Computed values

crystal  symmetry  system  theory  remark  result  experimental value
trirutile-type nickel tantalate  -  -  AM05  -  compressional wave velocity vp 6.07 km/s; transverse speed of sound 3.22 km/s; Debye temperature TD 468 K  -
CaCuP₂O₇  P2₁/c  -  PBE+D3  -  computed Eg (direct) 0.89 eV  -
NdAlGe  I41md  -  LDA  -  volume per atom 21 A^3/atom  -
cubic niobium-tin  -  -  AM05  -  C33 235 GPa; C44 36.8 GPa; C66 36.8 GPa  C44 = 39.6 GPa (single crystal, 300 K, 24.5 at.% Sn, ultrasonic)
scheelite-type barium molybdate  I4₁/a  -  BLYP  -  top Γ-point phonon frequency ν_max with the long-range dipole-dipole (LO-TO) correction 863 cm^-1  -
cubic sodium molybdate  -  -  HSE06  -  lattice constant a 9.131 angstrom  a = 9.108 Å (298 K)
Pr₂Te₄O₁₁  C2/c  geometry optimized with r2SCAN  B3LYP  4f levels left out  computed Eg (direct) 5.27 eV  -
Heusler Co₂FeGa  -  -  LDA  -  volume per atom 11 A^3/atom  volume = 11.80 Å³/atom (diffraction)
β-pyrochlore CsOs₂O₆  -  -  MS2  -  compressional wave velocity vp 5.88 km/s; transverse speed of sound 3.41 km/s; Debye temperature TD 461 K  Debye temperature = 232 K (β-pyrochlore)
WCl₄ (tungsten tetrachloride)  C2/m  -  optB86b-vdW  -  total magnetic moment per atom 0.0 μB/atom  -
Bi4Si3O12  I-43d  -  PBE0  -  bulk modulus K 57 GPa  -
rock-salt AgF  Fm-3m  -  optB88-vdW  -  TO phonon frequency at Γ 182 cm^-1  zone-centre TO phonon = 176 cm⁻¹ (low temperature)
B3 beryllium telluride  -  -  PBEsol  -  G_iso 40.9 GPa; isotropic Young's modulus 100 GPa; Poisson coefficient ν in the isotropic approximation 0.223; C11 100 GPa; C12 40.2 GPa; C13 40.2 GPa  BeTe (F-43m): C11 = 89 GPa (film, Raman frequencies of folded acoustic phonons)
3R-cuprous chromite  -  -  PBEsol  -  computed electronic band gap 1.2 eV  band gap = 3.2 eV
BaNiF₄ (barium nickel fluoride)  Cmc2₁  -  r2SCAN0  -  lattice constant a 4.141 angstrom; cell length b 14.427 angstrom; lattice constant c 5.781 angstrom  a = 4.14 Å (on the paper's own axes)
Sr(NO₃)₂ (strontium nitrate)  Pa3̄  -  r2SCAN+rVV10  -  G_iso 15.4 GPa; isotropic Young's modulus 41.1 GPa; Poisson coefficient ν in the isotropic approximation 0.334; C11 53.2 GPa; C12 35.1 GPa; C13 35.1 GPa  shear modulus = 11.5 GPa (293 K, Hill average of single-crystal elastic constants), Young's modulus = 36 GPa (298 K, Hill average of single-crystal elastic constants), Poisson's ratio = 0.302 (298 K, Hill average of single-crystal elastic constants), C11 = 42.55 GPa (cubic, single crystal, 293 K), C12 = 29.2 GPa (at 293 K)
BiPS4  Ibca  -  optB88-vdW  -  computed Eg (direct) 1.44 eV  -
L12 Mn₃Ir  -  -  RPBE  -  formation energy -0.2 eV per atom  -
rhombohedral bismuth selenide  -  -  OFR2  -  G_iso 18.7 GPa; isotropic Young's modulus 46.4 GPa; Poisson coefficient ν in the isotropic approximation 0.240; C11 81.6 GPa; C12 23.6 GPa; C13 16.5 GPa  Bi2Se3 (R-3m): Young's modulus = 58.6 GPa (film, polycrystalline, (00l)-textured, nanoindentation)
beta-potassium hexafluoroaluminate  I4/m  -  LAK  -  lattice constant a 13.174 angstrom; lattice constant c 8.524 angstrom  -
beta-germanium nitride  -  -  r2SCAN-L  -  lattice constant a 8.067 angstrom; lattice constant c 3.090 angstrom  a = 8.032, c = 3.078 Å (β)
tolbachite (copper(II) chloride)  -  -  rVV10  -  lattice constant a 6.987 angstrom; cell length b 3.336 angstrom; lattice constant c 6.637 angstrom; β 122.21 °  a = 6.904, b = 3.3, c = 6.824 Å (298 K, powder X-ray diffraction, on the paper's own axes)
rock-salt BaO  Fm-3m  -  LDA  -  ε∞ 4.28  electronic permittivity = 3.9 (square of refractive index)
diamond (carbon)  -  -  vdW-DF-cx  -  TO phonon frequency at Γ 1299 cm^-1; long-wavelength LO phonon frequency ωLO 1299 cm^-1  zone-centre TO phonon = 1333 cm⁻¹ (diamond, single crystal, Raman spectroscopy), zone-centre LO phonon = 1333 cm⁻¹ (diamond, 300 K)
orthorhombic calcium chloride  Pnnm  -  r2SCANh  -  formation energy -2.8 eV per atom  formation enthalpy = -796 kJ/mol, or -2.75 eV/atom (CaCl2 type)
Tm₂ZnS₄  Pnma  geometry optimized with r2SCAN  HSE06  4f levels left out  computed electronic band gap 3.3 eV  band gap = 3.6 eV (olivine type)
orthorhombic strontium hydride  -  -  MS2  -  formation energy -0.7 eV per atom  formation enthalpy = -42.3 kcal/mol (distorted PbCl2 type)
cubic hafnium(IV) nitride  -  -  r2SCAN0  -  lattice constant a 6.690 angstrom  a = 6.701 Å (Th3P4 type)
Ce₃Pd₃Bi₄  I4̄3d  -  LDA  -  total magnetic moment per atom 0.0 μB/atom  -
vacancy-ordered double perovskite rubidium hexabromotellurate  -  -  PBE  -  formation energy -1.1 eV per atom  -
MnPS3  C2/m  -  PBE  -  lattice constant a 6.059 angstrom; cell length b 10.497 angstrom; lattice constant c 7.741 angstrom  a = 6.08 Å (on the paper's own axes)
MoF₅ (molybdenum pentafluoride)  C2/m  -  rev-vdW-DF2  -  total magnetic moment per atom 0.0 μB/atom  -